DFT results

Task: estimate the PBEsol result for a two-dimensional crystal of MoSTe (remark: doubtful).
Answer: ionization potential 5.89 eV

Task: estimate the revPBE+D3(BJ) result for a two-dimensional crystal of Bi2Te3 in No. 166 (3 layers thick).
Answer: ionization potential 4.62 eV
Measurements on Bi2Te3 (R-3m) find an ionisation energy of 5.3 eV (photoemission threshold).

Q: What does PBEsol give for the (001) surface of TiO2(B) in C2/m (12.5 Å film)?
A: The ionization potential is 6.96 eV.
In experiments on TiO2 (P42/mnm), the ionisation energy is 7.57 eV (single crystal, (001) face, UPS work function plus XPS valence-band edge).

Task: estimate the HSE06@PBE result for CdMgS2(11-20) surface in No. 156 (6.1 Å thick layer).
Answer: ionization potential 6.89 eV

Q: What does PBE give for a two-dimensional crystal of BiSbS3?
A: The ionization potential is 6.02 eV.

Task: estimate the PBEsol result for a neutral sulfur vacancy (next to 2 Ge and 1 Sn) in a sheet of Sn2GeS2Se4 (27-atom supercell) (remark: doubtful).
Answer: ionization potential 5.45 eV

Task: estimate the PBE+D3 result for a two-dimensional crystal of Bi2Te2Se in No. 166 (3 layers thick).
Answer: ionization potential 5.04 eV

Task: estimate the PBEsol result for GaAlNP(11-20) surface in No. 160 (5.3 Å thick layer).
Answer: ionization potential 5.31 eV

Task: estimate the RPBE result for the (11-20) surface of CuPt-ordered InGaAs2 in R3m (6.2 Å film).
Answer: ionization potential 4.75 eV

Q: What does LDA give for a two-dimensional crystal of γ-InSe in No. 160 (3 layers thick)?
A: The ionization potential is 5.70 eV.

Task: estimate the r2SCAN result for NiTeSe(11-20) surface in No. 156 (3.7 Å thick layer).
Answer: ionization potential 4.44 eV

Q: What does PBEsol give for the (11-20) surface of CdSnP2 in P3m1 (6.2 Å film)?
A: The ionization potential is 5.29 eV.

Q: What does PBEsol give for the (100) surface of Al5PAs4 in I-4m2 (6.0 Å film)?
A: The ionization potential is 5.40 eV.

Task: estimate the LDA result for a sheet of As4SeS5.
Answer: ionization potential 5.60 eV

Task: estimate the PBEsol result for HfTiO4(001) surface in No. 13 (5.1 Å thick layer).
Answer: ionization potential 6.13 eV

Q: What does HSE06 give for a two-dimensional crystal of rhombohedral SbI3 (3 layers thick)?
A: The ionization potential is 6.45 eV.

Q: What does HSE06@PBE give for PbFCl-type BaFI(100) surface (6.9 Å thick layer)?
A: The ionization potential is 5.44 eV.

Q: What does HSEsol give for a two-dimensional crystal of tetradymite-type Sb2SeTe2 (3 layers thick)?
A: The ionization potential is 4.87 eV.

Q: What does PBE+D3(BJ) give for a two-dimensional crystal of LiO4I in No. 88 (1L)?
A: The ionization potential is 8.49 eV.

Task: estimate the PBEsol result for the (100) surface of YSc2InN4 in I-4m2 (6.9 Å film).
Answer: ionization potential 3.76 eV

Task: estimate the WC result for the (010) face of thenardite (Na2SO4) (4.8 Å thick layer).
Answer: ionization potential 6.12 eV

Q: What does HSEsol give for GaAlAsSb(11-20) surface in No. 156 (4.2 Å thick layer)?
A: The ionization potential is 5.85 eV.

Q: What does PBE give for Cd2ZnS2Se(11-20) surface in No. 156 (8.3 Å thick layer)?
A: The ionization potential is 5.88 eV.

Q: What does PBEsol give for GeSiCSn(11-20) surface in No. 160 (7.4 Å thick layer)?
A: The ionization potential is 4.54 eV.

Task: estimate the rev-vdW-DF2 result for BaCdSbF(100) surface in No. 129 (9.3 Å thick layer).
Answer: ionization potential 3.37 eV

Task: estimate the PBEsol result for Mg2Zn2S3Se(11-20) surface in No. 156 (3.9 Å thick layer).
Answer: ionization potential 6.29 eV

Task: estimate the PBE result for SnGe(0001) surface in No. 166 (d_slab = 7.2 Å, hydrogen termination).
Answer: ionization potential 4.66 eV

Q: What does HSE06@PBE give for MgTa2O6(001) surface in No. 136 (18.4 Å thick layer)?
A: The ionization potential is 8.78 eV.

Q: What does PBEsol give for chalcopyrite MgSiN2(110) surface (4.9 Å thick layer)?
A: The ionization potential is 5.05 eV.

Q: What does LDA give for a two-dimensional crystal of Sn2Pt2S7Se in No. 8 (2 layers thick) (remark: doubtful)?
A: The ionization potential is 6.50 eV.

Q: What does PBE give for hexagonal CdTe(11-20) surface (9.3 Å thick layer)?
A: The ionization potential is 5.43 eV.
Experiment gives CdTe (F-43m) an ionisation energy of 5.72 eV.

Task: estimate the PBEsol result for Ga2NP(100) surface in No. 31 (3.5 Å thick layer).
Answer: ionization potential 5.67 eV